{"compound": "beryllonite (sodium beryllium phosphate)", "method": "revPBE", "lattice parameter a [Å]": 8.333, "cell parameter along the b axis [Å]": 8.010, "unit-cell parameter c [Å]": 16.738, "lattice parameter β [deg]": 119.75}
{"compound": "trigonal CaZn2N2", "space_group": "No. 164", "method": "AM05", "E_form [eV/atom]": -0.4}
{"compound": "alpha-sodium molybdate", "method": "B3LYP", "E_form [eV/atom]": -2.3, "observed": "formation enthalpy -1468.1 kJ/mol (298 K)"}
{"compound": "cubic HoIr2", "space_group": "No. 227", "method": "HSE06+D3", "volume per atom [Å³ per atom]": 17, "observed": "volume 17.51 Å³/atom (diffraction)"}
{"compound": "rhombohedral sodium indate (NaInO2)", "space_group": "No. 166", "method": "PBE+D3", "volume per atom [Å³ per atom]": 12}
{"compound": "cubic calcium zirconate", "space_group": "No. 221", "method": "PET-MAD (a learned potential that was trained on r2SCAN), at its own relaxed structure and not DFT's", "volume per atom [Å³ per atom]": 14, "observed": "volume 12.99 Å³/atom (diffraction)"}
{"compound": "magnetite (Fe3O4)", "space_group": "Fd-3m", "method": "vdW-DF2", "volume per atom [Å³ per atom]": 11, "observed": "volume 10.58 Å³/atom (diffraction)"}
{"compound": "orthorhombic cobalt gallate (CoGa2O4)", "space_group": "No. 74", "method": "revPBE", "lattice parameter a [Å]": 5.846, "cell parameter along the b axis [Å]": 6.049, "unit-cell parameter c [Å]": 8.547}